DFT results

formula; symmetry; case; functional; remark; result; experiment
Na2LiMoF6; Fm-3m, cubic; -; DFT-r2SCAN; -; frequency of the lowest Γ-point optical mode (negative values denote imaginary frequencies) -136.8 1/cm; -
Ba2HfOS3; Immm, orthorhombic; -; DFT-r2SCAN; -; "frequency of the lowest Γ-point optical mode (negative values denote imaginary frequencies) 14.61 1/cm; ε_∞ (isotropic average) 5.389; zero-frequency electronic refractive index (directional average) 2.321"; -
SrRu2P2; I4/mmm, tetragonal; -; SOGGA; -; density of states N(E) averaged over approximately E_F ± 0.2 eV 0.326 states/eV per atom; -
TiSnO4; I41md, tetragonal; -; DFT (LDA); -; volume 11.1 Å3/atom; -
Mg2CoSn; P63/mmc, hexagonal; -; r2SCAN+SOC; -; calculated band-gap energy 0.00 eV; -
bismite (bismuth oxide); -; under 5 GPa; DFT-PBEsol; -; volume 15.3 Å3/atom; Bi2O3 (P21/c) at ambient pressure: volume 16.47 Å³/atom (diffraction)
rocksalt gallium telluride; Fm-3m, cubic; -; PET-OMat-S (machine-learned potential); -; volume 26.0 Å3/atom; GaTe (C2/m): volume 29.94 Å³/atom (diffraction)
Si3C; Imm2; -1.5% biaxial strain in the (001) plane; CHGNet 0.3.0 (machine-learned potential); without LO-TO splitting; maximum zone-center phonon frequency (no LO-TO splitting) 782 1/cm; -